DFT results

According to r²SCAN+rVV10, Zn3O2Te (space group Cc) has an average volume per atom of 15.8 Å3/atom.

According to DFT (r2SCAN), Co4Cr2P3 (space group No. 6) has an average volume per atom of 11.2 Å3/atom.

According to DFT (r2SCAN), MnPd4AlB2 (space group P-3m1) has an average volume per atom of 13.4 Å3/atom.

According to DFT (r2SCAN), BaGa2MoS6 (space group P-1) has an average volume per atom of 24.8 Å3/atom.

According to DFT (r2SCAN), Sc2Zn3N4 (space group No. 123) has an average volume per atom of 13.7 Å3/atom.

At the DFT-PBEsol level, rocksalt scandium antimonide (space group No. 225) shows an average volume per atom of 24.4 Å3/atom. Experiment gives it a volume of 24.87 Å³/atom (diffraction).

According to DFT (r2SCAN), WHfO4 (space group No. 14) has an average volume per atom of 11.7 Å3/atom.

At the DFT (r2SCAN) level, Ti2Hf2ScAuBa6O18 (space group No. 71) shows an average volume per atom of 13.7 Å3/atom.

According to DFT (r2SCAN), MoZrBN (space group No. 63) has an average volume per atom of 11.2 Å3/atom.

According to DFT (r2SCAN), MoTi2N4 (space group No. 51) has an average volume per atom of 10.4 Å3/atom.

According to r²SCAN+rVV10, Ga3RhP2 (space group No. 36) (no spin) has an average volume per atom of 18.0 Å3/atom.

At the r²SCAN+rVV10 level, LaCu3O2(CO3) (space group Pcca) shows an average volume per atom of 13.3 Å3/atom.

At the DFT (r2SCAN) level, IrLaBaCsO6 (space group No. 216) shows an average volume per atom of 16.1 Å3/atom.

At the DFT (r2SCAN) level, CoFeTi2Si (space group No. 8) shows an average volume per atom of 13.2 Å3/atom.

At the DFT (r2SCAN) level, In3CaGe4 (space group No. 143) shows an average volume per atom of 25.0 Å3/atom.

According to r²SCAN+rVV10, molybdenum trisulphide (space group No. 2) has an average volume per atom of 20.7 Å3/atom.

According to r²SCAN+rVV10, FeNi2Bi (space group I4/mmm) has an average volume per atom of 16.1 Å3/atom.

According to r²SCAN+rVV10, Bi3LaO6 (space group No. 8) has an average volume per atom of 17.7 Å3/atom.

According to DFT (r2SCAN), aluminum thiophosphate (space group No. 82) has an average volume per atom of 22.8 Å3/atom. Measurements on AlPS4 (P222) find a volume of 23.99 Å³/atom (diffraction).

According to DFT (r2SCAN), Ni2FeRe (space group No. 12) has an average volume per atom of 12.1 Å3/atom.

At the DFT (r2SCAN) level, Cu4Li22O13 (space group No. 87) shows an average volume per atom of 9.0 Å3/atom.

According to DFT (r2SCAN), Nb2Ti3Sb (space group No. 40) has an average volume per atom of 18.0 Å3/atom.

According to r²SCAN+rVV10, γ-selenium(IV) oxide has an average volume per atom of 13.9 Å3/atom. Measurements on SeO2 (P42/mbc) find a volume of 14.58 Å³/atom (139 K, diffraction).

According to r²SCAN+rVV10, Au2MoS4 (space group Pm) has an average volume per atom of 21.2 Å3/atom.